Computed values

At the SevenNet-l3i5 (machine-learned potential) level, AgCuCdSiTe4 [No. 82] shows a modulus of rigidity (Hill average) of 14.51 GPa, a Young's modulus (Voigt–Reuss–Hill average) of 38.85 GPa, a c11 of 54.19 GPa, a c12 of 34.53 GPa, a c13 of 33.95 GPa and a c33 of 49.04 GPa.
At the DFT (r2SCAN) level, Y2B3C [No. 44] shows a DOS within ~0.4 eV of EF of 0.218 states/eV per atom and a highest zone-center phonon frequency of the computed cell of 779.1 cm^-1.
According to MACE-MPA-0 (machine-learned potential), PdIn2 [No. 225] has a polycrystalline P-wave velocity of 3.439 km s⁻¹, a vt (polycrystal) of 1.661 km s⁻¹ and an elastic Debye temperature θD of 196.4 K.
According to MACE-MPA-0 (machine-learned potential), HfZrV10 [C2/m] (+1.6% biaxial strain in the (001) plane, other dimensions held) has a min. optical phonon freq. at Γ (imag. as negative) of 75.17 cm^-1.
According to DFT (r2SCAN), ZnV4GaC2 [No. 187] has a ρph(300 K) in the ab plane of 30.45 uOhm cm, a phonon contribution to the c-axis resistivity at 300 K of 113.4 uOhm cm, an e-ph coupling constant of 0.317 and an electronic mean free path at T = 300 K of 5.235 nm.
According to DFT (r2SCAN), La2N [No. 123] has a DOS within ~0.2 eV of EF of 0.783 states/eV per atom, a ⟨vF⟩ of 4.528 10⁵ m/s, an isotropically averaged Drude plasma energy of 4.840 eV, a basal-plane Drude plasma energy ħω_p of 5.036 eV, a c-axis Drude plasma frequency of 4.424 eV and a (ρλ)_avg over directions of 11.55 10⁻¹⁶ Ω m².
According to SOGGA, RuNi2Al3 [No. 123] has a DOS within ~0.4 eV of EF of 0.403 states/eV per atom.
At the PBEsol+D3(BJ) level, Mg7HgO8 [Pmmm] shows an electron effective mass of 0.33 m₀.
According to MACE-MPA-0 (machine-learned potential), NiPt3Si8 [Pm-3m] has an E_f of -0.38 eV atom⁻¹.
At the PET-OMat-S+D3(BJ) (machine-learned potential) level, Li2InGaSe4 [I-4] shows a min. optical phonon freq. at Γ (imag. as negative) of 62.36 cm^-1.
According to DFT (LDA), TiCoNiAl [No. 47] has a DOS within ~0.2 eV of EF of 0.806 states/eV per atom and a ⟨vF⟩ of 3.267 10⁵ m/s.
At the hybrid DFT (HSE06) level, TiPd [No. 129] (keeping the TiAg lattice) shows a calculated band gap Eg of 0.00 eV.
According to hybrid DFT (HSE06), TiNbZn [No. 44] (remark: doubtful: it includes the strain energy of another functional's geometry) has an E_f of -0.06 eV atom⁻¹.
According to DFT (PBEsol), Y2InGe [Amm2] (on the lattice of La2InGe) has an e-ph coupling constant of 0.471 and an electronic mean free path at T = 300 K of 3.957 nm.
At the DFT (PBEsol) level, Y2CuZnP2O2 [No. 115] (keeping the Y2CuZnAs2O2 lattice) shows a DOS within ~0.2 eV of EF of 0.208 states/eV per atom.
According to DFT (PBEsol), Zr2InC [R-3m] has an E_f of -0.77 eV atom⁻¹.
According to r²SCAN+rVV10, h-BN (under 2 GPa pressure) has an average volume per atom of 8.4 Å3/atom. As measured, BN (P63/mmc) at ambient pressure has a volume of 9.04 Å³/atom (diffraction).
At the PBEsol+SOC level, BaLaV2O5 [No. 123] shows a DOS within ~0.2 eV of EF of 0.797 states/eV per atom, a largest on-site spin moment of 1.531 Bohr magnetons and a maximum on-site orbital magnetic moment (absolute value) of 0.038 Bohr magnetons.
According to GLLB-SC, Ga3AlN4 [P-43m] (+1.6% uniaxial strain along [001], other dimensions held) has a calculated band gap Eg of 3.61 eV. When Al0.25Ga0.75N (alloy, amorphous) is measured, the optical gap is 4.1 eV (film, from transmission cutoff near 300 nm, UV-visible transmission).
According to hybrid DFT (HSE06), InAlAsSb [No. 25] has a calculated min. direct gap of 0.758 eV.
According to AM05, ordered Sn0.75Si0.25O2 [No. 71] has a directionally averaged hole effective mass (harmonic mean) of 1.371 m₀.
At the MACE-MPA-0 (machine-learned potential) level, Ga2AlP2As [No. 164] shows an average volume per atom of 17.3 Å3/atom.
According to PET-OMAD-S (machine-learned potential), ZrTe2 [C2/m] has a B0 of 40 GPa.
According to DFT (PBEsol), TiMn2Ga [Fm-3m] (on the lattice of WMn2Ga) has a magnetic moment of 0.73 μ_B/atom.
According to PBEsol+DMFT, CaPd2As4 [No. 139] has a largest long-lived d-shell local moment in the paramagnetic state of 0.023 Bohr magnetons, a maximum short-time (τ = 0) d-shell moment of 0.704 Bohr magnetons and a m*/m_band of 1.019.
According to DFT (PBEsol), Sc6NiPd2Zn3 [No. 65] has a B0 of 100 GPa.
According to HSE06+D3, CaAl2S4 [R-3m] has a calculated min. direct gap of 2.787 eV. As measured, CaAl2S4 (Fddd) has a band gap of 4.63 eV (single crystal, 300 K, optical energy gap).
According to HSE06+BSE, Sr3Sc2O6 [I4/mmm] (+1.2% biaxial strain in the (001) plane) has an exciton binding energy (lowest direct state) of 0.724 eV and a RI at 589 nm (incl. excitons) of 1.979.
According to r²SCAN+D4, Cd2Zn3S4Se [I-4m2] has a calculated band gap Eg of 1.80 eV.
At the DFT (r2SCAN) level, Hf3TiPd2 [P4mm] (-0.8% biaxial strain in the (001) plane) shows an average volume per atom of 18.4 Å3/atom.
According to DFT (LDA), Al2Ga2NAs3 [Pmm2] has an average volume per atom of 18.8 Å3/atom.
According to DFT (PBEsol), Ba2AgAs [No. 225] has a modulus of rigidity (Hill average) of 22.36 GPa, a Young's modulus (Voigt–Reuss–Hill average) of 55.71 GPa, a c11 of 69.59 GPa, a c12 of 20.00 GPa, a c44 of 20.87 GPa and a ν_VRH of 0.246.